Computed values

[RPBE] (11-20)-oriented VFe3Al2 surface [P-3m1], slab: large: DFT (RPBE) adsorption energy for O* = -1.36 eV
[PBEsol] Ti2Si3 [Fmmm]: net magnetic moment μ = 0.00 μB/atom
[r2SCAN+rVV10] NiC4O4 [Pa-3]: formation energy per atom = -0.66 eV atom⁻¹
[r2SCAN+U] Zn2FeV3O11 [P-1]: net magnetic moment μ = 0.00 μB/atom
[r2SCAN] ZnHf6N4 [Cmcm]: net magnetic moment μ = 0.00 μB/atom
[the study of doping limits (r2SCAN, against HSE06's band edges)] CaTi2SnO6 [Pmc2_1]: lowest Fermi level attainable by p-type doping, referenced to the VBM = 0.63 eV, depth of the n-type pinning level below the bottom of the conduction band = 1.09 eV
[r2SCAN] NiCu3 [Pm-3m], (211) surface, no spin: surface energy σ = 2.02 J m⁻²
[r2SCAN] L12 titanium trialuminide, carbon at an interstitial site: single-atom carbon binding energy in the host = -1.04 eV, ΔV on adding one C atom = 7.3 Å3, change in total magnetic moment of the cell on adding one C atom = 0.00 Bohr magnetons
[r2SCAN] Sc2VTe4 [Cm]: formation energy per atom = -1.20 eV atom⁻¹
[HSE06] SrAl2O4 [C2]: calculated VBM–CBM gap = 5.90 eV; vs expt.: SrAl2O4 (P21): optical gap = 6.5 eV (onset of fundamental absorption in VUV spectra)
[r2SCAN] (201)-oriented Th3Ge2 surface [P4/mbm]: surface energy σ = 1.29 J m⁻²
[r2SCAN] PrMoO4 [C2/c]: G = 58 GPa, elastic modulus = 153 GPa
[r2SCANh] Sn7VO16 [R-3]: crystal density = 7.37 g/cm3, decomposition energy (negative if stable) = 127 meV per atom
[B3LYP] Mg31PdGe16 [I-43m]: formation energy per atom = -0.40 eV atom⁻¹
[r2SCAN+rVV10] Cu8Cd3Sn4MoTe8Se8 [Cm]: formation energy per atom = -0.25 eV atom⁻¹
[r2SCAN] (312)-oriented potassium tetraperoxoniobate surface [I-42m] (remark: may be polar): surface energy σ = 0.56 J m⁻²
[rev-vdW-DF2] BiAsSe3 [R3m]: net magnetic moment μ = 0.00 μB/atom
[r2SCAN+rVV10] MgGeSb2 [I-42d], (102) surface: surface energy σ = 0.64 J m⁻²
[r2SCAN+rVV10] Na2HfTe3 [C2/m]: G = 20 GPa, elastic modulus = 51 GPa
[r2SCAN] Zr3TiTa8N16 [Amm2], ISPIN = 1: formation energy per atom = -1.43 eV atom⁻¹
[HSE06] CaMnGe2O6 [C2/c]: calculated smallest direct gap = 3.12 eV
[r2SCAN+rVV10] Ba3HfTa4O15 [P4/mbm]: CB to CB+1 separation ΔE at the CBM k-point = 0.13 eV, minimum splitting between the top two valence bands near the VBM = 0.00 eV, smallest principal effective mass of holes = 0.22 m₀, absolute VBM offset between spin channels = 0.00 eV, splitting between the top two valence bands at the VBM = 0.02 eV
[r2SCAN] ScCrGe2 [Pbam]: volume per atom = 16.7 Å^3/atom
[r2SCAN+rVV10] Cd2Si2BiP3 [C2]: formation energy per atom = -0.10 eV atom⁻¹
[r2SCAN] Hf2MnAl3 [R-3m]: K_0 = 121 GPa
[r2SCAN+rVV10] Sc4ZrN4 [I4/m]: crystal density = 4.70 g/cm3, decomposition energy (negative if stable) = 54 meV per atom, E_coh = 6.63 eV atom⁻¹, total density of states (TDOS) at E_F = 0.27 per eV per atom
[r2SCAN] Ba2Nb5O9 [P4/mmm], oxygen self-interstitial: single-atom oxygen binding energy in the host = 1.60 eV, ΔV on adding one O atom = 9.9 Å3, change in total magnetic moment of the cell on adding one O atom = 0.00 Bohr magnetons
[r2SCAN] (01-11)-oriented Ba6Ru3O14 surface [P3]: r2SCAN E_ads(H2, molecular) = -0.11 eV
[r2SCAN+rVV10] Mg3In2S6 [R3]: formation energy per atom = -1.21 eV atom⁻¹
[r2SCAN] In7AlSi8O28 [C2], (111) surface: surface energy σ = 1.01 J m⁻²
[r2SCAN] (10-11)-oriented Cu4InP10 surface [R3m]: r2SCAN E_ads(H2, molecular) = -0.17 eV
[r2SCAN] Ca9Ge5 [P6_3/m]: K_0 = 41 GPa